First-principles data

SnSi<sub>5</sub> [P3m1] was studied in PET-OMAD-S (machine-learned potential), where its G<sub>VRH</sub> equals 37.95 GPa, its Young's modulus E in the Hill approximation equals 97.55 GPa, its c<sub>11</sub> equals 132.3 GPa, its c<sub>12</sub> equals 49.50 GPa, its c<sub>13</sub> equals 42.98 GPa and its c<sub>33</sub> equals 145.4 GPa.

Ti₂WCN₂ [Imm2] was studied in PET-OMAD-S (machine-learned potential), where its G<sub>VRH</sub> equals 162.0 GPa, its Young's modulus E in the Hill approximation equals 407.8 GPa, its Voigt-Reuss-Hill Poisson ratio ν<sub>VRH</sub> equals 0.259, its isotropic aggregate V<sub>P</sub> equals 7.381 km s⁻¹, its speed of sound (shear waves, polycrystal) equals 4.212 km s⁻¹ and its Debye temperature from elastic constants equals 653.7 K.

ordered Si<sub>0.5</sub>Ge<sub>0.5</sub> [R-3m] (on the lattice of SiSn) was studied in PET-MAD-S 1.6 (machine-learned potential), where its G<sub>VRH</sub> equals 36.53 GPa, its Young's modulus E in the Hill approximation equals 71.90 GPa, its c<sub>11</sub> equals 72.25 GPa, its c<sub>12</sub> equals -0.27 GPa, its c<sub>13</sub> equals -3.07 GPa and its c<sub>33</sub> equals 77.37 GPa.

cubic barium stannate [Pm-3m] was studied in PBEsol, where its G<sub>VRH</sub> equals 96.78 GPa, its Young's modulus E in the Hill approximation equals 238.8 GPa, its c<sub>11</sub> equals 280.1 GPa, its c<sub>12</sub> equals 84.19 GPa, its c<sub>44</sub> equals 96.00 GPa and its Voigt-Reuss-Hill Poisson ratio ν<sub>VRH</sub> equals 0.234. In experiments on it, the shear modulus is 99.9 GPa (ceramic, 298 K, 95% dense), the Young's modulus is 244 GPa (powder, ultrasonic pulse-echo) and the Poisson's ratio is 0.221 (polycrystal, 95% dense, ultrasonic pulse-echo).

Within Stillinger-Weber (force field), ordered Hg<sub>0.5</sub>Zn<sub>0.5</sub>S [P3m1] is found to have a G<sub>VRH</sub> of 28.09 GPa, a Young's modulus E in the Hill approximation of 76.07 GPa, a c<sub>11</sub> of 130.3 GPa, a c<sub>12</sub> of 67.37 GPa, a c<sub>13</sub> of 63.93 GPa and a c<sub>33</sub> of 130.1 GPa.

Within SevenNet-0 (machine-learned potential), Ca<sub>2</sub>MnFeSi<sub>2</sub> [P-4m2] is found to have a G<sub>VRH</sub> of 24.78 GPa, a Young's modulus E in the Hill approximation of 58.57 GPa, a c<sub>11</sub> of 114.2 GPa, a c<sub>12</sub> of 24.68 GPa, a c<sub>13</sub> of 25.63 GPa and a c<sub>33</sub> of 18.45 GPa.

Within PET-MAD-S 1.6 (machine-learned potential), TiSi [Cmmm] is found to have a G<sub>VRH</sub> of 56.44 GPa, a Young's modulus E in the Hill approximation of 148.3 GPa, a Voigt-Reuss-Hill Poisson ratio ν<sub>VRH</sub> of 0.314, an isotropic aggregate V<sub>P</sub> of 6.919 km s⁻¹, a speed of sound (shear waves, polycrystal) of 3.605 km s⁻¹ and a Debye temperature from elastic constants of 492.2 K. In experiments on TiSi (Pnma), the Young's modulus is 214.84 GPa.

Within MACE-MPA-0 (machine-learned potential), IrNiCu [P3m1] is found to have a G<sub>VRH</sub> of 96.27 GPa, a Young's modulus E in the Hill approximation of 252.3 GPa, a c<sub>11</sub> of 399.8 GPa, a c<sub>12</sub> of 182.1 GPa, a c<sub>13</sub> of 118.5 GPa and a c<sub>33</sub> of 368.7 GPa.

GeSi<sub>5</sub> [P3m1] was studied in PBE, where its G<sub>VRH</sub> equals 61.27 GPa, its Young's modulus E in the Hill approximation equals 147.9 GPa, its c<sub>11</sub> equals 173.3 GPa, its c<sub>12</sub> equals 44.29 GPa and its c<sub>13</sub> equals 35.11 GPa.

Within MACE-MPA-0 (machine-learned potential), Nb<sub>3</sub>WSi<sub>8</sub> [Immm] is found to have a G<sub>VRH</sub> of 130.7 GPa and a Young's modulus E in the Hill approximation of 322.2 GPa.

Within PET-MAD-S 1.6 (machine-learned potential), LaAuGa<sub>3</sub> [I-4m2] is found to have a G<sub>VRH</sub> of 32.95 GPa, a Young's modulus E in the Hill approximation of 87.04 GPa, a c<sub>11</sub> of 130.6 GPa, a c<sub>12</sub> of 42.11 GPa, a c<sub>13</sub> of 61.49 GPa and a c<sub>33</sub> of 141.7 GPa.

ordered AgGa<sub>1.5</sub>Al<sub>1.5</sub> [P-4m2] was studied in PET-MAD-S 1.6 (machine-learned potential), where its G<sub>VRH</sub> equals 12.27 GPa, its Young's modulus E in the Hill approximation equals 35.07 GPa, its c<sub>11</sub> equals 120.1 GPa, its c<sub>12</sub> equals 65.44 GPa, its c<sub>13</sub> equals 63.98 GPa and its c<sub>33</sub> equals 114.1 GPa.